rev-vdW-DF2 predicts that a Sn-on-Pb substitution (Sn_Pb) in alpha-lead(II) oxide (space group P4/nmm) (1 in every 16 substituted) (remark: doubtful) has a c lattice constant of 5.030 angstrom.
GGA-PBEsol predicts that a Ni-on-Ru substitution (Ni_Ru) in Co1 Ru1 Si1 (space group P6̄2m) (11.1% Ni doping) has a c lattice constant of 2.728 angstrom, an average bond length at the dopant site (12 nearest neighbors) of 2.522 angstrom and a change in average atomic volume of -1.714 %.
GGA-PBEsol gives a Cl-on-O substitution (Cl_O) (next to 2 Pb) in Ruddlesden-Popper barium orthoplumbate (25% Cl doping) a c lattice constant of 13.78 angstrom, an average bond length at the dopant site (2 nearest neighbors) of 2.592 angstrom and a change in average atomic volume of 28.31 %.
GGA-PBEsol predicts that Fe1 Li1 P1 (space group P4/nmm) (remark: doubtful) has a c lattice constant of 5.824 angstrom. As measured, it has a = 3.692, c = 6.031 Å (anti-PbFCl structure).
GGA-PBE predicts that a P-on-O substitution (P_O) in infinite-layer SrFeO₂ (25% P doping) has a c lattice constant of 4.342 angstrom, an average bond length at the dopant site (2 nearest neighbors) of 2.250 angstrom and a change in average atomic volume of 27.32 %.
PBE+D3(BJ) gives a Bi-on-Se substitution (Bi_Se) in S1 Se1 Sn1 (space group P3̄m1) (1 in every 8 substituted) (remark: doubtful) a c lattice constant of 11.86 angstrom, an average bond length at the dopant site (3 nearest neighbors) of 3.125 angstrom and a change in average atomic volume of -0.014 %.
GGA-PBEsol predicts that Pd1 S1 Se1 (space group P2₁/c) (remark: doubtful) has a c lattice constant of 7.395 angstrom.
r²SCAN predicts that a P-on-S substitution (P_S) in Ge1 S1 Sn1 Te1 (space group R3m) (25% P doping) (remark: doubtful) has a c lattice constant of 21.95 angstrom.
r²SCAN predicts that Ga substituting for Si (site 1 of 4) in Ti3IrSi4 (space group Pm) (25% Ga) (remark: doubtful) has a c lattice constant of 6.204 angstrom.
r2SCAN+D3(BJ) gives a Sn-on-In substitution (Sn_In) in Ga3 In1 Se4 (space group P3m1) (1 in every 4 substituted) (remark: doubtful) a c lattice constant of 16.28 angstrom and a change in average atomic volume of 0.731 %.
GGA-PBEsol gives an O-on-F substitution (O_F) in CdF₂ (cadmium fluoride) (space group I4/mmm) (biaxial ε∥ = -1.2% on (001), 6.25% O) (remark: doubtful) a c lattice constant of 5.448 angstrom.
GGA-PBE gives Cl8 Ge1 Pb2 Sn1 (space group Pm) (remark: doubtful) a c lattice constant of 10.66 angstrom.
GGA-PBE gives As substituting for Si (site 1 of 5) in Si5C (space group C2/m) (1 in 20) a c lattice constant of 6.422 angstrom and an average bond length at the dopant site (4 nearest neighbors) of 2.390 angstrom.
PBE+D3(BJ) predicts that a Br-on-S substitution (Br_S) (site 4 of 4) in Ga2 S1 Se1 (space group P3m1) (1 in every 12 substituted) (remark: doubtful) has a c lattice constant of 31.41 angstrom.
GGA-PBEsol predicts that a Pd-on-Pt substitution (Pd_Pt) in Pt1 Ru1 (space group P4/mmm) (biaxial ε∥ = -1.6% on (001), 25% Pd) (remark: doubtful: the k-mesh, or the interpolation on it, may be too coarse) has a c lattice constant of 3.926 angstrom, an average bond length at the dopant site (12 nearest neighbors) of 2.696 angstrom and a change in average atomic volume of -0.266 %.
GGA-PBE predicts that ilmenite CdSnO3 (space group R-3) (remark: doubtful) has a c lattice constant of 15.28 angstrom. When it is measured, a = 5.453, c = 14.96 Å (ilmenite, 298 K).
GGA-PBEsol predicts that ScAlN2 (space group Pmn21) (remark: doubtful) has a c lattice constant of 4.507 angstrom.
PBE+D3(BJ) predicts that Sb substituting for S (next to 3 Ga) in InGa3Se2S2 (space group P3m1) (12.5% Sb) (remark: doubtful) has a c lattice constant of 15.77 angstrom and a change in average atomic volume of 1.946 %.
r²SCAN predicts that TaP (tantalum phosphide) (space group I4₁md) (remark: doubtful: the k-mesh, or the interpolation on it, may be too coarse) has a c lattice constant of 11.45 angstrom. In experiments on it, a = 3.32, c = 11.34 Å (body-centred tetragonal, non-centrosymmetric, single crystal, 300 K, x-ray diffraction).
PBE+D3(BJ) gives a Sb-on-Se substitution (Sb_Se) in β-gallium selenide (space group P6₃/mmc) (1 in every 16 substituted) (remark: doubtful) a c lattice constant of 15.83 angstrom.
GGA-PBEsol gives B substituting for N in Sr2N (space group R-3m) (25% B) (remark: doubtful) a c lattice constant of 20.50 angstrom.
GGA-PBE gives Cs1 F13 P4 (space group I4̄) a c lattice constant of 6.878 angstrom.
rev-vdW-DF2 gives PtPdSe4 (space group P21/c) (remark: doubtful) a c lattice constant of 7.786 angstrom.
PBE+D3(BJ) gives S (sulfur) (space group P3₁21) a c lattice constant of 4.411 angstrom, a crystallographic density Dx of 2.232 g/cm3, a mean nearest-neighbor separation of 2.077 angstrom and a mean separation ⟨d⟩ between sulfur and its 2 closest neighbors of 2.077 angstrom. Experiment gives S (Fddd) a density of 2 g/cm³ (293 K).
rev-vdW-DF2 gives 3R graphite (carbon) (remark: doubtful: the k-mesh, or the interpolation on it, may be too coarse) a c lattice constant of 9.892 angstrom, a crystallographic density Dx of 2.298 g/cm3 and a mean spacing of neighbouring layers of 3.297 angstrom. As measured, it has a = 2.46, c = 10.1 Å (graphite, rhombohedral (β)). As measured, C (phase not stated) has a density of 2.25 g/cm³.
GGA-PBEsol predicts that a B-on-C substitution (B_C) (site 4 of 4) in C2 Si3 (space group R3m) (6.25% B doping) (remark: doubtful) has a c lattice constant of 42.46 angstrom.
GGA-PBE gives Bi substituting for Cd (site 3 of 3) in Cd3Hg2Te5 (space group Cm) (1 in 9) a c lattice constant of 19.39 angstrom, an average bond length at the dopant site (4 nearest neighbors) of 3.075 angstrom and a change in average atomic volume of 2.430 %.
rev-vdW-DF2 predicts that B1 N2 Sb1 (space group P3m1) (remark: doubtful) has a c lattice constant of 15.06 angstrom.
r2SCAN+D3(BJ) predicts that a Sn-on-Ga substitution (Sn_Ga) (site 1 of 3) in Ga3 In1 S1 Se3 (space group P3m1) (1 in every 12 substituted) (remark: doubtful) has a c lattice constant of 16.19 angstrom.
PBE+D3(BJ) gives a Ta-on-Nb substitution (Ta_Nb) (3-fold site) in Nb2 O3 Se1 (space group P3m1) ((0001) biaxial strain ε∥ = -3% (ordered-cell indexing), 12.5% Ta) (remark: doubtful: the cells may differ in a second way, such as a distortion that only some of them made, so their differences needn't come from the stated change) a c lattice constant of 10.61 angstrom, an average bond length at the dopant site (3 nearest neighbors) of 1.920 angstrom and a change in average atomic volume of 0.197 %.
GGA-PBEsol gives Sn substituting for Al in CuAlCl4 (space group P-42c) (1 in 4) a c lattice constant of 10.28 angstrom, an average bond length at the dopant site (4 nearest neighbors) of 2.549 angstrom and a change in average atomic volume of 5.889 %.
GGA-PBEsol gives a Si-on-Hf substitution (Si_Hf) in HfO₂ (hafnium oxide) (space group P4₂/nmc) (biaxial ε∥ = +3% on (001), 25% Si) (remark: doubtful) a c lattice constant of 4.985 angstrom and a change in average atomic volume of -1.825 %.